compound	symmetry	system	method	electron-phonon coupling strength	experimental value
ScTi4N5	I4/m	spin-orbit: if heavy	linear response in r²SCAN	0.70	-
MgNi4P3	P4/mmm	-	linear response in r²SCAN	0.39	-
AlB2	P6/mmm	-	linear response in r²SCAN	0.48	-
ZrNb6	R-3	-	linear response in r²SCAN	2.20	ZrNb6 (alloy, Im-3m): electron–phonon coupling constant = 0.92 (by McMillan's formula, McMillan formula from Tc and the Debye temperature)
Sc6O5N	P-3m1	-	linear response in PBEsol	0.67	-
NaLaThRuAsO2Te	P4/nmm	-	linear response in r²SCAN	0.61	-
Dy6ErS8	Fm-3m	-	linear response in r²SCAN	0.42	-
Sc4TiTaMo4C10	R-3m	-	linear response in r²SCAN	1.39	-
Zr4N3H	Pm-3m	-	linear response in r²SCAN	0.80	-
CuBe3Al2	P63/mmc	-	linear response in r²SCAN	0.39	-
NbO	Pm-3m	-	linear response in r²SCAN	0.52	-
Nb2Mo2C3	C2/m	-	linear response in PBEsol	0.64	-
Ti3NbC2N2	P4/mmm	spin-orbit: if heavy	linear response in r²SCAN	0.68	-
Sc3ZrN4	Pm-3m	spin-orbit: if heavy	linear response in r²SCAN	0.27	-
Ti2NbCN2	R-3m	-	linear response in r²SCAN	0.58	-
Sc8AsSe7	Fm-3m	-	linear response in r²SCAN	0.55	-
SrCa3Al4Si4	P-6m2	-	linear response in r²SCAN	0.93	-
Y3AlN	Pm-3m	-	linear response in r²SCAN	0.22	-
ZrTa5C5	C2/m	-	linear response in r²SCAN	0.46	-
Mg4B4O	P-3m1	spin-orbit: if heavy	linear response in r²SCAN	0.61	-
TiNb2	P21/m	-	linear response in r²SCAN	1.21	-
Mo6IrGe	Pm-3	-	linear response in r²SCAN	0.41	-
TaMo2S6	Cmcm	-	linear response in r²SCAN	0.45	-
Ti4NbC3N2	Immm	-	linear response in r²SCAN	0.59	-
BaCd17Pb	R3m	-	linear response in r²SCAN	0.83	-
Pd5BH4	C2/m	-	linear response in PBEsol	0.44	-
TiV2C3	C2/m	-	linear response in r²SCAN	0.70	-
NbAl5	P-62c	spin-orbit: if heavy	linear response in r²SCAN	0.94	-
BiTh3Te2	P-3m1	-	linear response in PBEsol	0.18	-
ScZr2	Cmcm	-	linear response in r²SCAN	0.43	-
TiNb2C3	P-3m1	-	linear response in PBEsol	0.59	-
LiIn4Se5	I4/m	-	linear response in r²SCAN	0.84	-